compound, symmetry, case, method, remark, atomic volume [Å³ per atom], observed
GaFrO2, "I-42d, tetragonal", -, r2SCAN+D3(BJ)-ATM, -, 18, -
SiH4, I-43m, -, SevenNet-0+D3(BJ) (machine-learned potential), -, 11, -
Ti2W, I4/mmm, -, EAM (force field), -, 17, -
Al5P4Sb, "Imm2, orthorhombic", -, PET-OMAD-S (machine-learned potential), -, 22, -
VO2(R), -, "ε_[110] = +2%, uniaxial", GGA-PBEsol, -, 10, unstrained VO2 (P42/mnm): volume = 9.77 Å³/atom (diffraction)
Y4Se5S, "P-1, triclinic", -, PET-OMat-S (machine-learned potential), -, 28, -
PdRu, "R-3m, rhombohedral", -, GGA-PBEsol, -, 14, -
WVZr, "P4/nmm, tetragonal", -, vdW-DF2, -, 18, -
Zr4Sn2CN, P-3m1, -, HSE, -, 17, -
AlGa2In2As5, "I-4m2, tetragonal", -1.6% isotropic strain within the (001) plane, r²SCAN, -, 25, -
Ta2Fe2Te5Se, "Pm, monoclinic", -, r2SCAN+D3(BJ), -, 25, -
CaHOBr, P63mc, -, AM05, -, 17, -
Mn2ScSi2, "I4/mmm, tetragonal", -, r²SCAN, doubtful, 15, -
VNb8, "I4/mmm, tetragonal", -, SCAN+rVV10, -, 17, -
CaYCuSe3, Cmcm, -, GGA-PBEsol, -, 22, -
VZrI6, "P-31m, trigonal", -, PET-OMat-S+D3(BJ) (machine-learned potential), not the ground state, 36, -
BeSrSbH, "P3m1, trigonal", "ε_[0001] = +3%, uniaxial", r²SCAN, -, 20, -
Al2CuTi, "P4/mmm, tetragonal", -, GGA-PBEsol, -, 14, -
MgCd3Te4, Amm2, -, vdW-DF2, -, 38, -
Ti3ZrS8, "R-3m, rhombohedral", -, r²SCAN, -, 21, -
NbTiPb2O6, "P4/mmm, tetragonal", -1% isotropic strain within the (001) plane, r²SCAN, -, 13, -
SiO2, "R32, rhombohedral", -, r²SCAN, -, 16, "SiO2 (P3221): volume = 12.56 Å³/atom (298 K, diffraction)"
AlInBa2O5, "Imma, orthorhombic", -, rMS-RPBEl, -, 16, AlInBa2O5 (P63/mmc): volume = 15.78 Å³/atom (diffraction)
Ga2InAs3, "I-4m2, tetragonal", -, GGA-PBEsol, -, 24, -
Al2NiRh, "Fm-3m, cubic", -, LDA, -, 12, -
Zn4Be2Se4STe, "P1, triclinic", -, GGA-PBEsol, -, 21, -
HfZn2O4, "Imma, orthorhombic", -, r²SCAN, -, 12, -
MgRb2CsBr5, "Immm, orthorhombic", -, PET-OMat-S (machine-learned potential), -, 39, -
Ni2PtPdGeSi, "P4mm, tetragonal", "ε_[110] = -0.8%, uniaxial", r2SCAN+rVV10, -, 13, -
AlHg2KS4, "I222, orthorhombic", under 1.5 GPa pressure, SevenNet-l3i5 (machine-learned potential), -, 26, -
Al3GaBAs5, "R3m, rhombohedral", -, GGA-PBEsol, -, 21, -
Ga2Mg3O6, "R3m, rhombohedral", -1.6% isotropic strain within the (0001) plane, MACE-MPA-0 (machine-learned potential), -, 11, -